Simulation summary

hexagonal erbium disilicide (ErSi2) (#191)
functional: vdW-DF3-opt2
a-axis length: 4.081 Å
unit-cell parameter c: 3.826 Å
observed: a = 3.78 Å (hexagonal)

C15 LuAl2
functional: revPBE
a-axis length: 7.796 Å
observed: a = 7.742 Å (powder XRD)